Simulation summary

CsIrSe₂ (P-3m1)
functional: optB86b-vdW
energy of formation: -0.61 eV/atom

MnCo2Pd (P4mm)
functional: PBEsol+DMFT
largest lasting moment of a d shell in the paramagnet: 3.770 μB
largest instantaneous moment of a d shell: 3.887 μB

TaVCu₆Zn₄ (I4/mmm)
functional: r2SCAN+SOC
volume: 12.8 Å³/atom

Pb₂TeBr₂ (R-3m)
functional: r2SCAN+rVV10
volume: 34.8 Å³/atom

Mg₄CdTe₅ (I-4m2)
functional: PET-OMAD-S (machine-learned potential)
elastic constant C44: 14.50 GPa
Poisson's ratio (Hill average): 0.382
longitudinal speed of sound in a polycrystal: 3.540 km/s
transverse speed of sound in a polycrystal: 1.547 km/s
elastic Debye temperature: 161.3 K

In₃Al₂P₄Sb (R3m), +4.5% biaxial strain in the (0001) plane, other dimensions held
functional: PBEsol
lowest optical phonon at the zone centre (negative if imaginary): 32.63 cm⁻¹

IrRh (P4/mmm)
functional: r2SCAN
volume: 13.9 Å³/atom

RbCO₃ (R-3c), -3.6% biaxial strain in the (11-20) plane, other dimensions held
functional: PET-OMat-S (machine-learned potential)
lowest optical phonon at the zone centre (negative if imaginary): -34.29 cm⁻¹

Mn2AlB2 MAB phase (Cmmm), +2% biaxial strain in the (001) plane
functional: r2SCAN
lowest optical phonon at the zone centre (negative if imaginary): 212.1 cm⁻¹

RbCaH₂F (P4/mmm), +0.8% uniaxial strain along [100]
functional: N12
energy relative to the unstrained cell: 0.061 meV/atom
uniaxial stress, positive in tension: 0.400 GPa

Ta₂Nb₂VN₅ (P-6m2)
functional: LDA
remark: doubtful: it includes the strain energy of another functional's geometry
energy of formation: -1.53 eV/atom

BaPtNi (Imma)
functional: HSE06
volume: 19.5 Å³/atom

AgBiOSe (P4/nmm)
functional: HSE06
volume: 19.0 Å³/atom

MgRh₂In (Fm-3m)
functional: r2SCAN
density of states within about 0.2 eV of the Fermi level: 0.318 states/eV per atom
mean Fermi velocity: 7.338 10⁵ m/s
shear modulus (Hill average): 79.01 GPa
Young's modulus (Hill average): 202.7 GPa
elastic constant C11: 235.2 GPa
elastic constant C12: 115.3 GPa

CdHg₂ZnS₄ (Cm), -0.5% uniaxial strain along [100]
functional: HSE06
lowest optical phonon at the zone centre (negative if imaginary): 26.85 cm⁻¹

cesium hexabromotungstate(IV) (Cs₂WBr₆) (Fm-3m)
functional: HSE06
remark: doubtful: a missing or small moment may come from starting with too little spin, or none
calculated band gap: 0.00 eV

MgLuAlO4 (Imma), +2% uniaxial strain along [010], other dimensions held
functional: r2SCAN
energy relative to the unstrained cell: 3.692 meV/atom
uniaxial stress, positive in tension: 5.034 GPa

Na₅Ga₂ (R-3m)
functional: r2SCAN
density of states within about 0.2 eV of the Fermi level: 0.437 states/eV per atom

BaAg₂GaGe (I4mm)
functional: PBEsol
density of states within about 0.2 eV of the Fermi level: 0.412 states/eV per atom
shear modulus (Hill average): 29.60 GPa
Young's modulus (Hill average): 77.07 GPa
elastic constant C11: 117.5 GPa
elastic constant C12: 20.27 GPa
elastic constant C13: 53.50 GPa

BaCd2 (P6/mmm)
functional: LDA
volume: 28.6 Å³/atom

chalcopyrite cadmium tin arsenide
functional: PBEsol
elastic constant C44: 31.73 GPa
highest zone-centre vibration of the computed cell: 222.9 cm⁻¹
Poisson's ratio (Hill average): 0.310
longitudinal speed of sound in a polycrystal: 3.920 km/s
transverse speed of sound in a polycrystal: 2.056 km/s
elastic Debye temperature: 225.4 K
measured: transverse speed of sound = 2.06 km/s, Debye temperature = 223 K (from elastic constants)

WMoSSe₃ (Pmn2₁)
functional: LDA
hole mass (harmonic mean over directions): 0.828 m_e

Sr2PbO4 (I4/mmm), on the lattice of Sr2GeO4
functional: HSE06
calculated band gap: 3.08 eV
measured: Sr2PbO4 (Pbam): optical gap = 1.75 eV (roughly, at room temperature, by diffuse reflectance, on a powder)

InAlGa₂N₃As (Pm)
functional: PBEsol
volume: 14.6 Å³/atom

ScNi₂P₂ (I4/mmm)
functional: r2SCAN
lattice constant a: 3.736 Å
lattice constant c: 9.243 Å
density: 5.774 g/cm³
mean distance to the nearest neighbour: 2.344 Å

La₃Y₃In₃Mg₂Al (Imm2)
functional: HSEsol
density of states within about 0.4 eV of the Fermi level: 0.469 states/eV per atom

Pb₂CrO₄ (I4/mmm)
functional: MVS
density of states within about 0.2 eV of the Fermi level: 0.362 states/eV per atom
spin polarisation near the Fermi level: 96.92 %
largest spin moment on one atom: 2.252 μB

CuTi₂As₃ (P-4m2)
functional: N12
energy of formation: -0.63 eV/atom

YPd5Te (P4/mmm)
functional: PBEsol
remark: doubtful: the average over energy may be far from the value at the Fermi level itself, and can even change the other way
density of states within about 0.2 eV of the Fermi level: 0.396 states/eV per atom

CdGaSbS (R3m)
functional: LDA
remark: doubtful: the gap is so narrow that the bands may be crossed or inverted
calculated smallest direct gap: 0.070 eV

CsKHgF6 (P3m1), on the lattice of CsRbHgF6
functional: r2SCAN
remark: without LO-TO splitting
top optical phonon: 450 cm-1

TaSn3S5Te3 (Pm)
functional: r2SCAN+rVV10
density: 5.584 g/cm³
mean distance to the nearest neighbour: 2.592 Å
lattice constant a: 6.343 Å
lattice constant b: 3.750 Å
lattice constant c: 13.51 Å
β of the conventional cell: 91.90 °